DFT results

Mg2SSe [I-42d] was studied in vdW-DF2, where its enthalpy of formation equals -1.60 eV atom⁻¹. Within DFT-PBEsol, ordered CsMg0.5Zn0.5AgS2 [C222] is found to have an enthalpy of formation of -0.91 eV atom⁻¹. Within optB86b-vdW, PbNb6S16 [Amm2] (at 4 GPa) is found to have a density of states N(E) averaged over approximately EF ± 0.4 eV of 0.311 states/eV per atom. Within DFT (LDA), K2PdHg2Cl8 [C2/m] (+3% biaxial strain in the (100) plane) (remark: doubtful: it relaxed to a cell whose proportions differ from the given one's by over 8%) is found to have a cell volume per atom of 23.3 Å³/atom. antiperovskite Ba3SnO [Pm-3m] (-3% equibiaxial strain in (001)) was studied in DFT-r2SCAN, where its cell volume per atom equals 31.4 Å³/atom. As measured, unstrained Ba3SnO (Pm-3m) has a volume of 32.34 Å³/atom (diffraction). Within SCAN+rVV10, SnSiO3 [P2/c] is found to have a cell volume per atom of 14.4 Å³/atom. ordered NiSe1.5S0.5 [C2/m] (+0.75% equibiaxial strain in (010)) was studied in DFT (LDA), where its density of states N(E) averaged over approximately EF ± 0.4 eV equals 0.494 states/eV per atom. Within DFT (LDA), CsK2InBr4 [I4/mmm] (at 4 GPa) is found to have a hole effective mass (harmonic mean over directions) of 0.327 m_0. lead zinc tungstate (Pb2ZnWO6) [Fm-3m] was studied in r2SCAN+rVV10, where its cell volume per atom equals 12.6 Å³/atom. Within AM05, LaAu2Cd2 [I4/mmm] is found to have an enthalpy of formation of -0.49 eV atom⁻¹. Within DFT-HSE06, AuGaSe2 [C2/m] (keeping the AuAlSe2 lattice) is found to have a computed minimum direct band gap of 1.276 eV. Within PBE0, C18H8N4S2 [C2/m] is found to have a computed minimum direct band gap of 2.429 eV. Within DFT-HSE06, Pb2MgSe3 [Immm] is found to have an enthalpy of formation of -0.83 eV atom⁻¹. Within OFR2, FeIr4Si2 [R-3m] is found to have an enthalpy of formation of -0.42 eV atom⁻¹. C [C2/m] (-0.5% uniaxial strain along [100]) was studied in DFT-r2SCAN, where its cell volume per atom equals 6.1 Å³/atom. In the lab, unstrained C (Fd-3m) shows a volume of 5.67 Å³/atom (diffraction). C8H10 [P21/c] (at 4 GPa) was studied in rVV10, where its electron band mass equals 1.73 m_0.